Simulation summary

Ga13C2 (R-3m, rhombohedral); r²SCAN+SOC; calculated E_gap: 0.00 eV
Ga2PSb(11-20) slab (P3m1, trigonal), 6.1 Å film; DFT (PBEsol); calculated E_gap: 0.49 eV
Fe6Co, thin (11-20)-oriented layer, about 10 Å thick ({321} on the underlying cubic axes); HSE12s; calculated E_gap: 0.00 eV
Sr8Cd2In2Sn3Si (Fmm2, orthorhombic); HSE06 hybrid DFT; calculated E_gap: 0.00 eV
InGa2P2Sb(100) slab (Imm2, orthorhombic), 8.1 Å film; r2SCAN meta-GGA; calculated E_gap: 1.03 eV
NaAuSe2(010) slab (P2_1/c, monoclinic), 16.7 Å film; HSE06 hybrid DFT; calculated E_gap: 0.89 eV
BaSrCdPBi (Cmc21), (100) surface, 9.2 Å film; rMS-RPBEl; calculated E_gap: 0.57 eV
CoPtNiSi3(11-20) slab (R3m, rhombohedral), 5.6 Å film; r²SCAN+rVV10; calculated E_gap: 0.00 eV
ruthenium(VI) oxide (RuO3) (P6_322, hexagonal), (11-20) face, 9.4 Å film; HSE12; calculated E_gap: 0.00 eV
NaCaP(110) slab (F-43m, cubic), 19.0 Å film; sX-LDA; calculated E_gap: 1.47 eV
Ag3Cu (P-6m2, hexagonal); r2SCAN meta-GGA; calculated E_gap: 0.00 eV
dinickel silicide (Ni2Si), thin (100)-oriented layer, about 8 Å thick, with Pd for the outermost Ni; r2SCAN meta-GGA; calculated E_gap: 0.00 eV
K5Li3O4 (P-43m); r2SCAN meta-GGA; calculated E_gap: 2.56 eV
FrLiZnSe2 (I-4m2); HSE06 hybrid DFT; calculated E_gap: 2.85 eV
platinum monoboride (PtB), thin (100)-oriented layer, about 8 Å thick; HSE12; calculated E_gap: 0.00 eV
MgYPt2, thin (110)-oriented layer, about 7 Å thick; HSE03+SOC; calculated E_gap: 0.00 eV
BaCa6(11-20) slab (R-3, rhombohedral), 8.2 Å film; optB86b-vdW; calculated E_gap: 0.00 eV
TaNbZn2 (P4mm, tetragonal); r²SCAN+D3(BJ)+SOC; calculated E_gap: 0.00 eV
NbV2W3Mo6 (Cmmm), (010) surface, 4.7 Å film; r²SCAN+SOC; calculated E_gap: 0.00 eV
AgInP2Se6 (P-31c, trigonal); HISS; calculated E_gap: 1.92 eV
Y3ScRh4Te4 (P-43m); evGW0@r²SCAN; calculated E_gap: 0.74 eV
Au2Ag7 (P-62m, hexagonal); HSE12s; calculated E_gap: 0.00 eV
α-Sr2VO4 (I4/mmm), (001) surface, 12.6 Å film; rev-vdW-DF2; calculated E_gap: 0.00 eV [observed: Sr2VO4 (I4/mmm): band gap = 0.2 eV (film, optical conductivity)]
TaAsO5, (100) film, about 10 Å thick (on the ordered crystal's own axes); r2SCAN meta-GGA; calculated E_gap: 2.66 eV